First-principles data

* ZrSiC₂ (P6₃mc): r2SCAN ΔEf -0.14 eV per atom
* BiSbSeTe₂ (P2₁/m), +2.4% biaxial strain in the (010) plane, other dimensions held: HSE06+D3(BJ) theoretical band gap Eg 0.43 eV
* Al₇P₄As₃ (R3m): GFN1-xTB (tight binding) mean atomic volume 21.5 Å³ per atom
* Sn₃Sb₂Te₆ (C2/m): PET-OMAD-S (machine-learned potential) mean atomic volume 31.6 Å³ per atom
* rhodium monosilicide (RhSi) (P2₁/c), -2.4% uniaxial strain along [001]: PBE (remark: doubtful: the average over energy may be far from the value at the Fermi level itself, and can even change the other way) N(E) within ~0.2 eV of EF 0.085 states/eV per atom
* NiCo₄Si₁₀ (Immm), at 8 GPa: r2SCAN lattice parameter a 3.714 angstrom, unit cell dimension b 5.250 angstrom, lattice parameter c 18.59 angstrom, theoretical density 5.270 g/cc, mean distance to the closest neighbouring atom 2.262 angstrom, smallest first-neighbour distance of silicon 2.254 angstrom
* MoWS₂Se₂ (P3m1), -1% biaxial strain in the (0001) plane: GLLB-SC directionally averaged hole effective mass (harmonic mean) 0.831 mₑ
* chromium ditelluride (CrTe₂) (Pa3̄): PBEsol magnetic moment 0.82 Bohr magnetons per atom [experiment: CrTe2 (P-3m1): saturation moment per atom 0.5667 μB]